Simulation summary

crystal, symmetry, case, theory, remark, result, expt.
Co-Cu-Al compound Co₂Cu₃Al₃, P6̄m2, on the lattice of Rh2Cu3Al3, GGA-PBE, -, calculated band-gap energy 0.00 eV, -
HfTiGe₂Si₂, C2, +2.4% biaxial strain in the (001) plane, MACE-MPA-0 (machine-learned potential), -, strain energy 14.12 meV/atom; average in-plane stress (tensile positive) 5.535 GPa, -
indium niobium sulfide (InNbS₄), R3̄m, at 10 GPa, GGA-PBEsol, -, volume change -9.559 %, -
tantalum tungsten carbide (Ta₃WC₄), C2/c, -, GGA-PBEsol, -, electronic density of states near the Fermi level (within about 0.4 eV) 0.317 states/eV per atom, -
indium gallium aluminum nitride (In₂Ga₃AlN₆), P3m1, -0.8% biaxial strain in the (11-20) plane, GFN1-xTB (tight binding), -, cell volume per atom 14.1 Å³ per atom, -
ScBiSb₂Te₆, -, 2D sheet, WC, doubtful, ionization potential (IP) 5.46 eV, -
disodium tellurite (Na₂TeO₃), Pma2, -, rev-vdW-DF2, -, cell volume per atom 15.9 Å³ per atom, Na2TeO3 (P21/c): volume 14.67 Å³/atom (diffraction)
Cu2WS4, P-42m, +1.5% biaxial strain in the (001) plane, rev-vdW-DF2, -, cell volume per atom 22.3 Å³ per atom, -
Fe3CoB4, Pm, -, PET-OMat-S (machine-learned potential), -, bulk elastic modulus 264 GPa, -
anti-Ruddlesden-Popper Ba₄Sb₂O, -, +3% uniaxial strain along [110], PBE+D3(BJ), -, strain energy 6.366 meV/atom; longitudinal stress in uniaxial tension (+) or compression (−) 1.865 GPa, -
Ag-Cu-In compound AgCuIn₄, I422, -, r²SCAN, -, electronic density of states near the Fermi level (within about 0.2 eV) 0.393 states/eV per atom, -
SnGe3S4, Pm, +0.5% uniaxial strain along [100], GGA-PBEsol, -, cell volume per atom 20.7 Å³ per atom, -
zirconium titanium molybdenum nitride (ZrTiMo₄N₆), P3̄m1, -, PW91, -, electronic density of states near the Fermi level (within about 0.4 eV) 0.390 states/eV per atom, -
NbNO, I4₁md, at 8 GPa, PET-OMAD-S (machine-learned potential), -, cell volume per atom 12.5 Å³ per atom, NbNO (P21/c) at ambient pressure: volume 10.65 Å³/atom (diffraction)
Hg₃CdS₂Te₂, P4/mmm, at 6 GPa, MACE-MPA-0 (machine-learned potential), -, cell volume per atom 23.5 Å³ per atom, -
palladium(II) oxide (PdO), P4₂/mmc, on the lattice of NiO, LDA, -, lowest zone-center optical phonon frequency (negative if imaginary) 160.4 cm-1, -
perovskite magnesium metagermanate, -, -1.5% uniaxial strain along [001], HSE06@PBE, -, calculated band-gap energy 4.78 eV, "unstrained MgGeO3 (Pbca): optical gap 5.68 eV (polycrystal, 295 K, diffuse reflectance)"
zirconium titanium platinum silicide (Zr₂TiPtSi₄), Pm, "-3% biaxial strain in the (001) plane, other dimensions held", r²SCAN, -, strain energy 33.50 meV/atom; average in-plane stress (tensile positive) -11.25 GPa, -
bismuth indium gallium oxide (BiIn₂GaO₆), R3, -, GGA-PBE, without LO-TO splitting, highest Γ-point phonon frequency 575 cm-1, -
zirconium aluminum carbide (Zr₅Al₂C₃), R3̄m, -, PBE+rVV10L, -, electronic density of states near the Fermi level (within about 0.2 eV) 0.302 states/eV per atom, -
hexagonal diamond Si, P63/mmc, -, GFN1-xTB (tight binding), -, modulus of rigidity (Hill average) 44.65 GPa; E_Hill 113.5 GPa; E − E(R3̄) -160.0 meV/atom, "Si (Fd-3m): shear modulus 67 GPa (polycrystal, 298 K), Young's modulus 169 GPa (single crystal, bulk crystal)"
titanium cadmium silicide (Ti₂CdSi), Imma, -, PBE+rVV10L, doubtful: it includes the strain energy of another functional's geometry, formation energy from the elements -0.25 eV/atom, -
L12 ScIr₃, -, -, r²SCAN, doubtful, Fermi-surface average of vF 4.189 10⁵ m/s, -
InSbPAs, Pmm2, -, HSE03, -, calculated band-gap energy 0.00 eV, -
zirconium niobium nitride (ZrNb₅N₆), Cmmm, at 3 GPa, PET-MAD-S 1.6 (machine-learned potential), -, cell volume per atom 11.0 Å³ per atom, -
cubic strontium disilicide, -, +2.25% biaxial strain in the (001) plane, SevenNet-0 (machine-learned potential), -, strain energy -0.746 meV/atom; average in-plane stress (tensile positive) -0.149 GPa, -
SnSi2, I4/mmm, -, PW91, -, electronic density of states near the Fermi level (within about 0.2 eV) 0.469 states/eV per atom; Fermi-surface average of vF 11.75 10⁵ m/s, -
KPb₂SbF₂, P6̄m2, at 2 GPa, AM05, -, electronic density of states near the Fermi level (within about 0.2 eV) 0.124 states/eV per atom, -
strontium scandium tantalum oxide (Sr₂ScTaO₆), Amm2, -, GGA-PBE, -, formation energy from the elements -3.15 eV/atom, -
magnesium hafnium silicide (MgHf₁₁Si₈), P4/m, -, PET-OMat-S (machine-learned potential), -, second-order elastic constant C44 112.7 GPa, -
PbSnPBi, R3m, -, PBE+D3(BJ), -, cell volume per atom 37.3 Å³ per atom, -
LiHS, Ama2, -, GGA-PBEsol, -, unit-cell parameter a 6.105 Å; lattice constant b 5.514 Å; cell parameter along the c axis 5.424 Å; crystal density 1.456 g cm⁻³; average nearest-neighbour interatomic distance 1.728 Å; minimum distance from S to its nearest neighbors 1.361 Å, "a = 6.157, b = 5.618, c = 5.515 Å (diffraction, on the paper's own axes); LiHS (P42/mmc): density 1.38 g/cm³"